Task: estimate the rev-vdW-DF2 result for Se8 Sn3 Zr1 (space group P-3m1) (shear strain of +3.38% between the [11-20] and [0001] directions).
Answer: energy relative to the unstrained cell 0.823 meV/atom and shear stress 0.316 GPa

Q: What does PBE give for Fe10 Lu1 P2 (space group P4/nmm)?
A: The largest spin moment on one atom is 2.330 μB.

Task: estimate the MS-PBEl result for Bi2 La1 Si1 (space group P4/mmm) (remark: doubtful).
Answer: density of states within about 0.2 eV of the Fermi level 0.615 states/eV per atom and mean Fermi velocity 7.115 10⁵ m/s

Q: What does LDA give for KO (potassium peroxide) (space group Cmce) (-0.75% strain applied along the [100] axis)?
A: The volume is 17.3 Å³ per atom.
Measurements on unstrained KO (Cmce) find a volume of 19.10 Å³/atom (diffraction).

Task: estimate the HSE06+D3(BJ) result for C10H8BrP3O2 (space group P2_1/m) (remark: doubtful: it includes the strain energy of another functional's geometry).
Answer: energy of formation -0.10 eV per atom

Task: estimate the r2SCAN result for Al1 As2 Bi5 In6 (space group Cm) (lattice parameters set to In6AlAs2Sb5 values).
Answer: mean distance to the nearest neighbour 2.700 Å and mean distance from the Bi site to its 4 nearest neighbours 2.825 Å

Q: What does MACE-MPA-0 (machine-learned potential) give for Cu3 Pt5 (space group P4/mmm)?
A: The volume is 14.3 Å³ per atom.

Task: estimate the HSE06+D3(BJ) result for C10H8Cl2AuI2N2 (space group P-1) (remark: doubtful: a missing or small moment may come from starting with too little spin, or none).
Answer: density of states within about 0.4 eV of the Fermi level 0.104 states/eV per atom